At the PET-OMat-S (machine-learned potential) level, gallium antimonate in C2/m (sheared by +0.75% between the [010] and [001] axes) shows a strain-induced change in total energy of 0.106 meV atom⁻¹ and a shearing stress of 0.336 GPa.
At the PBEsol+DMFT level, Nb₃B₂ in P4/mbm shows a max. long-lived d moment (PM state) of 0.000 μ_B, a largest equal-time local magnetic moment of any d shell of 1.693 μ_B and a ratio of the quasiparticle effective mass to the band mass of 1.070.
According to HLE17, C₄H₃BrN₂ in P2₁/c (6 GPa) has a theoretical band-gap energy of 3.44 eV.
According to DFT-LDA, RbCNS in Pbcm (lattice parameters set to KCNS values) (remark: doubtful) has a CBM effective mass of 1.18 mₑ.
According to DFT-LDA, Pd2GeS6 in C2/m has a CBM effective mass of 0.68 mₑ.
In the lab, C4H7I2NS2 (Cc) shows a volume of 15.58 Å³/atom (293 K, diffraction). According to r2SCAN+D3(BJ), C₄H₇I₂NS₂ in Cc has an average volume per atom of 14.9 Å³ per atom.
According to r²SCAN, In5AlP6 in Pm (+2.25% biaxial strain in the (010) plane, other dimensions held) has a CBM effective mass of 0.09 mₑ.
According to r²SCAN, Ag8Ge in I4/mmm has an average volume per atom of 17.3 Å³ per atom.
At the PET-OMAD-S (machine-learned potential) level, In6N4PAs in P3m1 shows a modulus of rigidity (Hill average) of 31.04 GPa, a Young's modulus (Voigt–Reuss–Hill average) of 83.68 GPa, a single-crystal elastic constant C11 of 131.1 GPa, a single-crystal elastic constant C12 of 73.79 GPa, a single-crystal elastic constant C13 of 61.85 GPa and a single-crystal elastic constant C33 of 171.5 GPa.
At the PET-MAD-S 1.6 (machine-learned potential) level, Cs2AgAuSe2 in P-6m2 shows a modulus of rigidity (Hill average) of 16.91 GPa, a Young's modulus (Voigt–Reuss–Hill average) of 42.91 GPa, a single-crystal elastic constant C11 of 68.02 GPa, a single-crystal elastic constant C12 of 27.64 GPa, a single-crystal elastic constant C13 of 15.98 GPa and a single-crystal elastic constant C33 of 38.47 GPa.
At the TPSS level, AgSn in Pm3̄m shows an average volume per atom of 21.8 Å³ per atom.
At the GAM level, Nb2TaMo6 in C2/m shows an electronic DOS in a window of about ±0.2 eV centered on the Fermi energy of 0.485 states/eV per atom.
According to r²SCAN, Zr₃Ni₄Zn₂ in C2/m has an enthalpy of formation of -0.35 eV atom⁻¹.
At the PET-OMat-S (machine-learned potential) level, CsMnOsO₆ in P3̄1m shows an average volume per atom of 17.5 Å³ per atom.
At the rev-vdW-DF2 level, Sc2S2Se in R-3m shows a CBM effective mass of 0.77 mₑ.
At the rev-vdW-DF2 level, Pb₄Bi₄Se₅Te₅ in Pm ((001) in-plane biaxial strain of +2.4%, no out-of-plane cell relaxation) shows a theoretical minimum direct energy gap of 0.486 eV.
At the MS-PBEl level, MgTiPd4 in Cmmm (on the lattice of MgTiAu4) shows an electronic DOS in a window of about ±0.2 eV centered on the Fermi energy of 0.713 states/eV per atom.
At the GGA-PBEsol level, TbAgS₂ in R3̄m shows an enthalpy of formation of -1.29 eV atom⁻¹.
At the vdW-DF2 level, Sc₂FeGa₄Ge₂ in I4/mmm (remark: doubtful: it includes the strain energy of another functional's geometry) shows an enthalpy of formation of -0.18 eV atom⁻¹.
As measured, unstrained ZrSi (B27, Pnma) has a band gap of 0 eV (metallic, no gap). At the HSE level, CrB-type zirconium monosilicide (-3% uniaxial deformation along [001]) shows a theoretical band-gap energy of 0.00 eV.
According to r²SCAN, RuIrNi₃Al₅ in Cm has an enthalpy of formation of -0.59 eV atom⁻¹.
According to vdW-DF-cx, CaSnS₃ in Pm3̄m (12 GPa) has a ν (Hill average) of 0.343, a longitudinal sound velocity vl (polycrystalline) of 6.422 km s⁻¹, a transverse elastic wave velocity in the polycrystal of 3.136 km s⁻¹ and a Debye temperature from elastic constants of 375.1 K.
According to CHGNet 0.3.0 (machine-learned potential), BaCoZnAl in R3m ((112̄0) plane strained biaxially by +1.5%) has an average volume per atom of 23.6 Å³ per atom.
According to DFT-LDA, Nb₃TiC₂Sn₂ in P3m1 has a theoretical band-gap energy of 0.00 eV.